Simulation summary

## Lu<sub>4</sub>Bi<sub>3</sub>P in Pm-3m
DFT (PBEsol) results
remark: without LO-TO splitting
highest phonon wavenumber at q = 0 (without LO–TO splitting): 161 cm⁻¹

## 1T-stannic selenide in P-3m1, -0.5% biaxial strain in the (0001) plane
PBE+D3(BJ) results
remark: without LO-TO splitting
highest phonon wavenumber at q = 0 (without LO–TO splitting): 243 cm⁻¹

## Ba<sub>2</sub>SrZr<sub>3</sub>O<sub>9</sub> in P4/mmm
DFT (PBE) results
remark: without LO-TO splitting
highest phonon wavenumber at q = 0 (without LO–TO splitting): 740 cm⁻¹

## hexagonal trisodium bismuthide in P6<sub>3</sub>/mmc
DFT (PBEsol) results
remark: without LO-TO splitting
highest phonon wavenumber at q = 0 (without LO–TO splitting): 182 cm⁻¹

## cuprite red copper oxide, +4.5% shear strain between [001] and [110]
PET-OMat-S (machine-learned potential) results
remark: without LO-TO splitting
highest phonon wavenumber at q = 0 (without LO–TO splitting): 636 cm⁻¹
experimental value: unstrained Cu2O (cuprite, Pn-3m): highest zone-centre phonon 605 cm⁻¹ (single crystal, infrared reflectance with Kramers-Kronig transformation)

## diantimony tritelluride, nanosheet, -0.5% biaxial strain in its plane
PET-OMAD-S+D3(BJ) (machine-learned potential) results
remark: without LO-TO splitting
highest phonon wavenumber at q = 0 (without LO–TO splitting): 186 cm⁻¹

## ScInN<sub>2</sub> in P4/mmm, -1.5% uniaxial strain along [100], other dimensions held
PET-MAD-S 1.6 (machine-learned potential) results
remark: without LO-TO splitting
highest phonon wavenumber at q = 0 (without LO–TO splitting): 520 cm⁻¹

## CaZrPd<sub>4</sub>Bi<sub>2</sub> in R-3m
PET-MAD-S 1.6 (machine-learned potential) results
remark: without LO-TO splitting
highest phonon wavenumber at q = 0 (without LO–TO splitting): 182 cm⁻¹

## InSc2AlN4 in I-4m2
MACE-MPA-0 (machine-learned potential) results
remark: without LO-TO splitting
highest phonon wavenumber at q = 0 (without LO–TO splitting): 568 cm⁻¹

## Sn3SiC4 in P-43m, -1.2% biaxial strain in the (001) plane
DFT (PBE) results
remark: without LO-TO splitting
highest phonon wavenumber at q = 0 (without LO–TO splitting): 686 cm⁻¹

## Ir3Ga in Pm-3m
r2SCAN meta-GGA results
remark: without LO-TO splitting
highest phonon wavenumber at q = 0 (without LO–TO splitting): 192 cm⁻¹

## Hf2SnO6 in P-3m1, at 2.5 GPa
DFT (PBEsol) results
remark: without LO-TO splitting
highest phonon wavenumber at q = 0 (without LO–TO splitting): 602 cm⁻¹

## BaCaTi<sub>2</sub>O<sub>6</sub> in P4mm
DFT (PBE) results
remark: without LO-TO splitting
highest phonon wavenumber at q = 0 (without LO–TO splitting): 830 cm⁻¹

## AlHO<sub>2</sub>, nanosheet
DFT (PBE) results
remark: doubtful; without LO-TO splitting
highest phonon wavenumber at q = 0 (without LO–TO splitting): 1557 cm⁻¹

## SnSiO<sub>4</sub> in Cmmm, +2.4% biaxial strain in the (001) plane, other dimensions held
rigid-ion Morse (force field) results
remark: without LO-TO splitting
highest phonon wavenumber at q = 0 (without LO–TO splitting): 871 cm⁻¹

## SiGe in Pmma, -1% biaxial strain in the (001) plane
GFN1-xTB (tight binding) results
remark: without LO-TO splitting
highest phonon wavenumber at q = 0 (without LO–TO splitting): 440 cm⁻¹
experimental value: Si0.5Ge0.5 (diamond-type random alloy, Fd-3m): highest zone-centre phonon 490 cm⁻¹ (film, 300 K, Raman scattering)

## tetragonal tungstia in P4/nmm, -3% biaxial strain in the (001) plane
SevenNet-0 (machine-learned potential) results
remark: without LO-TO splitting
highest phonon wavenumber at q = 0 (without LO–TO splitting): 1105 cm⁻¹

## rutile SnO2 in P42/mnm
DFT (PBE) results
remark: without LO-TO splitting
highest phonon wavenumber at q = 0 (without LO–TO splitting): 711 cm⁻¹
experimental value: highest zone-centre phonon 782 cm⁻¹ (rutile, single crystal, B2g, Raman active)

## Mg<sub>2</sub>HfTiO<sub>6</sub> in P4/mmm
DFT (PBEsol) results
remark: without LO-TO splitting
highest phonon wavenumber at q = 0 (without LO–TO splitting): 879 cm⁻¹

## BaCdBiF in P4/nmm, +1% uniaxial strain along [001]
DFT (PBE) results
remark: without LO-TO splitting
highest phonon wavenumber at q = 0 (without LO–TO splitting): 196 cm⁻¹

## cubic barium zirconium oxide in Pm-3m, started as P4mm
r2SCAN meta-GGA results
remark: without LO-TO splitting
highest phonon wavenumber at q = 0 (without LO–TO splitting): 494 cm⁻¹
experimental value: highest zone-centre phonon 520 cm⁻¹ (cubic perovskite, ceramic, IR spectroscopy)

## rhombohedral graphite (C) in R-3m, +0.75% biaxial strain in the (0001) plane
rev-vdW-DF2 results
remark: without LO-TO splitting
highest phonon wavenumber at q = 0 (without LO–TO splitting): 1509 cm⁻¹
experimental value: unstrained C (diamond, Fd-3m): highest zone-centre phonon 1332 cm⁻¹ (single crystal, Raman)

## TiPtPd<sub>2</sub>Si<sub>4</sub> in Pm
PET-OMAD-S (machine-learned potential) results
remark: without LO-TO splitting
highest phonon wavenumber at q = 0 (without LO–TO splitting): 395 cm⁻¹

## In3GaSb4 in Pmm2
MACE-MPA-0 (machine-learned potential) results
remark: without LO-TO splitting
highest phonon wavenumber at q = 0 (without LO–TO splitting): 191 cm⁻¹

## RuTaO<sub>4</sub> in Cmmm
SevenNet-0 (machine-learned potential) results
remark: without LO-TO splitting
highest phonon wavenumber at q = 0 (without LO–TO splitting): 680 cm⁻¹

## LuYO3 in P3m1, on the lattice of LaYO3
DFT (PBEsol) results
remark: without LO-TO splitting
highest phonon wavenumber at q = 0 (without LO–TO splitting): 470 cm⁻¹

## SrCaSn<sub>2</sub>O<sub>6</sub> in I-42m
DFT-LDA results
remark: without LO-TO splitting
highest phonon wavenumber at q = 0 (without LO–TO splitting): 772 cm⁻¹

## In<sub>2</sub>PAs in Pca2<sub>1</sub>
PET-MAD-S 1.6 (machine-learned potential) results
remark: without LO-TO splitting
highest phonon wavenumber at q = 0 (without LO–TO splitting): 313 cm⁻¹

## gallium mononitride, +1% biaxial strain in the (0001) plane
DFT (PBEsol) results
remark: without LO-TO splitting
highest phonon wavenumber at q = 0 (without LO–TO splitting): 669 cm⁻¹
experimental value: unstrained GaN (P63mc): highest zone-centre phonon 692 cm⁻¹ (300 K, inelastic x-ray scattering)

## ReSeTe in P-3m1
PBE+D3(BJ) results
remark: without LO-TO splitting
highest phonon wavenumber at q = 0 (without LO–TO splitting): 244 cm⁻¹

## Sr<sub>2</sub>SiCO<sub>6</sub> in R32
PET-OMat-S (machine-learned potential) results
remark: without LO-TO splitting
highest phonon wavenumber at q = 0 (without LO–TO splitting): 1349 cm⁻¹

## NiCuSn<sub>2</sub> in P-6m2
DFT (PBE) results
remark: without LO-TO splitting
highest phonon wavenumber at q = 0 (without LO–TO splitting): 217 cm⁻¹